Compound; Symmetry; System; expt.; Theory; Remark; Result
Zn₄CuBa₄Cs₂Ge₄Si₂₅; I4̄; -; -; r²SCAN; -; "ρ 4.08 g/cm3; cohesion energy 3.99 eV per atom; density of states at the Fermi energy 0.268 per eV per atom"
InCoY₂; P4/mmm; -; -; r²SCAN; -; "rigidity modulus 41 GPa; modulus of elasticity in tension 102 GPa"
Cu₂Mg₂Sr₂BaP₄; P3̄; (112̄3) surface plane; -; r²SCAN; -; γ_surf 0.7 J m⁻²
La27As26I; Pm-3m; -; -; r²SCAN+rVV10; -; volume per atom 26 Å^3/atom
Cd₂I₂BrCl; Cmc2₁; -; -; HSE; -; formation enthalpy -0.9 eV per atom
Ti₁₇S₁₈; C2; -; -; r²SCAN; the magnetic order is undecided; "largest site-resolved magnetic moment 0.43 μB; magnetic polarization J 0.00 T; modulus of the electron spin polarization P(EF) 0.00 %; FM stabilisation energy against the most favourable competing order -3 meV per magnetic atom"
Mo₂MgO₇; Pa3̄; -; Mo2MgO7 (P21/c): volume 15.68 Å³/atom (diffraction); r²SCAN; -; volume per atom 18 Å^3/atom
TeSe₂; P3̄m1; -; -; r²SCAN+D4; -; bulk modulus K 28 GPa
TiBa₂Ge₂O₈; P4bm; -; -; HSE; -; calculated band gap 5.6 eV
W₆VFeSe₁₆; Amm2; -; -; r²SCAN; -; bulk modulus K 34 GPa
AlCo; Imma; -; -; r²SCAN; -; "rms Fermi velocity 7.25 10⁵ m/s; intraband plasma frequency for a-axis polarisation 5.68 eV; ωp,b 6.30 eV; plasma frequency along the c axis 4.78 eV"
ZnMn₁₂Al₇Si₁₁O₄₈As; P1; V_O⁰ defect, μ_O at the O-rich limit; -; r²SCAN+U; -; formation enthalpy 2.2 eV